DFT results

At the DFT-r2SCAN level, alpha-Sn (Fd-3m) (at 0.5 GPa) shows an average DOS within approximately ±0.2 eV of the Fermi level of 0.027 states/eV per atom.
At the SG4 level, Cu2Al (Cmmm, orthorhombic) shows an average DOS within approximately ±0.2 eV of the Fermi level of 0.249 states/eV per atom.
At the SOGGA level, PbVO2H (P4/mmm) (on the lattice of BaVO2H) shows an average DOS within approximately ±0.2 eV of the Fermi level of 0.440 states/eV per atom, a spin polarization P close to the Fermi level of 51.50 % and a highest spin moment of any atom of 1.520 Bohr magnetons.
According to DFT-r2SCAN, Sc2Zr2FeRuCo2 (I4mm, tetragonal) (+2.4% biaxial strain in (001), no Poisson relaxation) has an average DOS within approximately ±0.2 eV of the Fermi level of 0.388 states/eV per atom, an elastic strain energy of 20.70 meV per atom and a mean in-plane stress (negative in compression) of 8.279 GPa.
According to HSE12, YTiHfIr2 (I-4m2, tetragonal) has an average DOS within approximately ±0.2 eV of the Fermi level of 0.679 states/eV per atom.
According to r²SCAN+SOC, SrRhGe3 (I4mm, tetragonal) (at a pressure of 7.5 GPa) has an average DOS within approximately ±0.2 eV of the Fermi level of 0.318 states/eV per atom.
According to rev-vdW-DF2, LaGeS (P4/nmm, tetragonal) has an average DOS within approximately ±0.2 eV of the Fermi level of 0.485 states/eV per atom.
At the r²SCAN+rVV10 level, CoPt2 (Immm, orthorhombic) shows an average DOS within approximately ±0.2 eV of the Fermi level of 0.704 states/eV per atom, a mean Fermi velocity ⟨v_F⟩ of 4.501 10⁵ m/s, a spin polarization P close to the Fermi level of -34.33 % and a highest spin moment of any atom of 2.180 Bohr magnetons.
According to DFT-r2SCAN, TiMnTe4 (P-3m1, trigonal) (at a pressure of 1 GPa) has an average DOS within approximately ±0.2 eV of the Fermi level of 0.496 states/eV per atom, a spin polarization P close to the Fermi level of 51.12 % and a highest spin moment of any atom of 3.583 Bohr magnetons.
At the WC level, Mg2Sc6CO (Fm-3m, cubic) shows an average DOS within approximately ±0.2 eV of the Fermi level of 1.128 states/eV per atom.
At the N12 level, NbIrCo2 (P4/mmm, tetragonal) (-0.8% (110) biaxial strain) shows an average DOS within approximately ±0.2 eV of the Fermi level of 0.846 states/eV per atom, a mean Fermi velocity ⟨v_F⟩ of 3.132 10⁵ m/s, an unscreened plasma energy averaged over polarisation directions of 4.766 eV, a (ρλ)_avg over directions of 9.354 10⁻¹⁶ Ω m², an elastic strain energy of 3.117 meV per atom and a mean in-plane stress (negative in compression) of -4.274 GPa.
Experiment gives MnRu2Sb (Fm-3m) an ordered moment of 4.4 μB (for Mn, neutron diffraction). According to LDA (VWN), full-Heusler MnRu2Sb has an average DOS within approximately ±0.2 eV of the Fermi level of 0.674 states/eV per atom, a mean Fermi velocity ⟨v_F⟩ of 2.728 10⁵ m/s, a spin polarization P close to the Fermi level of 95.39 % and a highest spin moment of any atom of 3.394 Bohr magnetons.
According to rev-vdW-DF2, SrPt3P (I4mm) has an average DOS within approximately ±0.2 eV of the Fermi level of 0.693 states/eV per atom.
According to HSE06+D3(BJ), Ti3S3Se2Te (R3) (+3.6% uniaxial strain along [0001]) has an average DOS within approximately ±0.2 eV of the Fermi level of 0.163 states/eV per atom, an elastic strain energy of 4.111 meV per atom and a uniaxial stress (tension positive) of 1.707 GPa.
According to DFT-r2SCAN, La3ZnIn2 (P4/mmm, tetragonal) has an average DOS within approximately ±0.2 eV of the Fermi level of 0.799 states/eV per atom.
At the DFT-HSE06 level, IrIn2 (I4/mcm) (remark: doubtful) shows an average DOS within approximately ±0.2 eV of the Fermi level of 0.475 states/eV per atom.